{"compound": "rhombohedral NaVCl₃", "space_group": "R-3, no. 148", "method": "r2SCAN+U", "volume per atom [Å³ per atom]": 23}
{"compound": "tetragonal magnesium cobalt hydride (Mg₂CoH₅)", "space_group": "I4mm, no. 107", "system": "no spin", "method": "r²SCAN", "volume per atom [Å³ per atom]": 8}
{"compound": "cubic CsYMgF₆", "space_group": "F-43m, no. 216", "method": "HSE06", "volume per atom [Å³ per atom]": 17}
{"compound": "tetragonal TiAl₂Si", "space_group": "P4/nmm, no. 129", "method": "PBE", "volume per atom [Å³ per atom]": 15}
{"compound": "triclinic La₂CuIrO₆", "space_group": "P-1, no. 2", "method": "r2SCAN+rVV10", "volume per atom [Å³ per atom]": 12}
{"compound": "orthorhombic Bi₃O₃SF", "space_group": "Cmc2₁, no. 36", "method": "r2SCAN+rVV10", "volume per atom [Å³ per atom]": 16}
{"compound": "orthorhombic Cu₂MnO₃", "space_group": "Ama2, no. 40", "method": "r²SCAN", "volume per atom [Å³ per atom]": 11}
{"compound": "LiMnF3", "space_group": "Pnna", "method": "PBE", "volume per atom [Å³ per atom]": 12}
{"compound": "tetragonal ordered Fe₃Ga₀.₅Al₀.₅", "space_group": "P4/mmm, no. 123", "method": "PBE", "volume per atom [Å³ per atom]": 12}
{"compound": "hexagonal AuNbS₂", "space_group": "P6₃/mmc, no. 194", "method": "r²SCAN", "volume per atom [Å³ per atom]": 19}
{"compound": "tetragonal Fe₂Co₃NiSi₂", "space_group": "P-4m2, no. 115", "method": "r²SCAN", "volume per atom [Å³ per atom]": 11}
{"compound": "orthorhombic PbTh₂O₄F₂", "space_group": "Pmmn, no. 59", "method": "r²SCAN", "volume per atom [Å³ per atom]": 15}
{"compound": "orthorhombic MgAsN", "space_group": "Pnma, no. 62", "method": "r²SCAN", "volume per atom [Å³ per atom]": 16}
{"compound": "orthorhombic Ca₂Pt₂Cd", "space_group": "Immm, no. 71", "method": "r²SCAN", "volume per atom [Å³ per atom]": 22}
{"compound": "Ni4CoFe4S8", "space_group": "F-43m", "method": "PBE", "volume per atom [Å³ per atom]": 14}
{"compound": "Ti₂ZnC MAX phase", "method": "r²SCAN", "volume per atom [Å³ per atom]": 14}
{"compound": "hexagonal barium polonide (BaPo)", "space_group": "P6₃/mmc, no. 194", "system": "no spin", "method": "r²SCAN", "volume per atom [Å³ per atom]": 57}
{"compound": "rhombohedral Cs₃Mo₂Br₉", "space_group": "R3m, no. 160", "method": "r2SCAN+U", "volume per atom [Å³ per atom]": 36, "observed": "Cs3Mo2Br9 (P63/mmc): volume 33.18 Å³/atom (diffraction)"}
{"compound": "tetragonal Sr₂FeRuO₆", "space_group": "I4/m, no. 87", "method": "r²SCAN", "volume per atom [Å³ per atom]": 12}
{"compound": "cubic KPbTaTcO₆", "space_group": "F-43m, no. 216", "method": "r²SCAN", "volume per atom [Å³ per atom]": 13}
{"compound": "tetragonal BiMgO₂Br", "space_group": "P4mm, no. 99", "method": "optB86b-vdW", "volume per atom [Å³ per atom]": 19}
{"compound": "tetragonal Cr₂HF₇", "space_group": "I4₁md, no. 109", "method": "r2SCAN+U", "volume per atom [Å³ per atom]": 13}
{"compound": "NaCrMo3N5", "space_group": "R3m", "method": "r²SCAN", "volume per atom [Å³ per atom]": 10}
{"compound": "trigonal CuNbS₂", "space_group": "P-3m1, no. 164", "method": "r²SCAN", "volume per atom [Å³ per atom]": 17}